Simulation summary

As measured, YN (Fm-3m) has a band gap of 1.5 eV. Calculations on B1 yttrium nitride (geometry: r2SCAN) with G0W0@HSE06 yield a computed energy gap of 1.42 eV.

When HgCl2 (Pnma) is measured, the formation enthalpy is -226 kJ/mol, or -0.781 eV/atom. With BLYP, we obtain for HgCl$_2$ (mercuric chloride) in Pnma (remark: it relaxed far from the starting structure) a ΔH$_f$ of -0.56 eV per atom.

As measured, CdGeAs2 (I-42d) has a band gap of 0.53 eV (chalcopyrite, 298 K). Calculations on chalcopyrite cadmium germanium arsenide (after r2SCAN+rVV10 structural relaxation) with LAK yield a computed energy gap of 0.54 eV.

With BLYP, we obtain for NaB$_3$O$_5$ (sodium triborate) in P2$_1$/c an a of 9.337 Å, a lattice constant b of 11.182 Å, a lattice parameter c of 12.300 Å and a unit-cell angle β of 91.62 deg.

Experimentally, SiP (Cmc21) has a band gap of 1.71 eV. Calculations on orthorhombic silicon phosphide in Cmc2$_1$ with vdW-DF2 yield a computed energy gap of 1.47 eV.

Experiment gives YSb (Fm-3m) a formation enthalpy of -249.3 kJ/mol (powder, high-temperature direct synthesis calorimetry). Calculations on NaCl-type yttrium antimonide with HSE06+D3 yield a ΔH$_f$ of -1.44 eV per atom.

Experimentally, Mg2Pb (Fm-3m) has a = 6.815 Å. Calculations on antifluorite magnesium plumbide with r²SCAN+D4 yield an a of 6.806 Å.

Experimentally, BN (F-43m) has a zone-centre TO phonon of 1054.7 cm⁻¹ (cubic, zero-pressure intercept of linear pressure fit, Raman spectroscopy). With rVV10, we obtain for BN in F-43m a TO phonon wavenumber at the Brillouin zone centre of 1001 cm-1.

Calculations on Sr$_2$YTaO$_6$ (strontium yttrium tantalate) in P2$_1$/c with revPBE (remark: of the electrons alone, at long wavelengths) yield an index of refraction (n) of 2.08 and a n$_{max}$ − n$_{min}$ of 0.0104.

As measured, Ca3Cr2Si3O12 (Ia-3d) has a shear modulus of 92 GPa (uvarovite garnet), a C11 of 304 GPa (uvarovite, garnet, single crystal, 298 K) and a C12 of 91 GPa (uvarovite, garnet, single crystal, 298 K). Calculations on Ca$_3$Cr$_2$Si$_3$O$_{12}$ in Ia$\bar{3}$d with rev-vdW-DF2 yield a G (polycrystalline average) of 88.5 GPa, an isotropic Young's modulus of 222 GPa, a Poisson's ratio (polycrystalline average) of 0.257, a c$_{11}$ of 291 GPa, a c$_{12}$ of 83.4 GPa and a c$_{13}$ of 83.4 GPa.

Experimentally, GdNi (Cmcm) has a volume of 20.66 Å³/atom (diffraction). Calculations on GdNi in Cmcm with r²SCAN+D3 yield an atomic volume of 19.9 Å³/atom.

In the lab, LuCo3B2 (P6/mmm) shows a volume of 10.77 Å³/atom (diffraction). Calculations on LuCo$_3$B$_2$ in P6/mmm with optB86b-vdW yield an atomic volume of 10.5 Å³/atom.

Experimentally, Sb2S3 (Pnma) has a bulk modulus of 27.2 GPa (300 K, synchrotron powder XRD). Calculations on stibnite antimony trisulfide with MS2 yield a K$_0$ of 24 GPa.

Experiment gives B6P (R-3m) a = 5.989, c = 11.859 Å (powder X-ray diffraction). Calculations on B$_6$P (boron subphosphide) in R$\bar{3}$m with PBE yield an a of 5.994 Å.

Experiment gives LuPO4 (I41/amd) a shear modulus of 73.3 GPa (Hill average of elastic constants measured by Brillouin scattering), a Young's modulus of 192.1 GPa (Hill average of elastic constants measured by Brillouin scattering), a Poisson's ratio of 0.31 (Hill average of elastic constants measured by Brillouin scattering), a C11 of 320 GPa (Brillouin scattering), a C12 of 36 GPa (Brillouin scattering) and a C13 of 115 GPa (Brillouin scattering). With r²SCAN, we obtain for zircon-type LuPO4 in I41/amd a G (polycrystalline average) of 75.7 GPa, an isotropic Young's modulus of 197 GPa, a Poisson's ratio (polycrystalline average) of 0.298, a c$_{11}$ of 304 GPa, a c$_{12}$ of 33.3 GPa and a c$_{13}$ of 108 GPa.

With r²SCAN, we obtain for BaIn$_2$O$_4$ in P2$_1$/c an a of 10.434 Å, a lattice constant b of 5.856 Å, a lattice parameter c of 14.518 Å and a unit-cell angle β of 110.16 deg.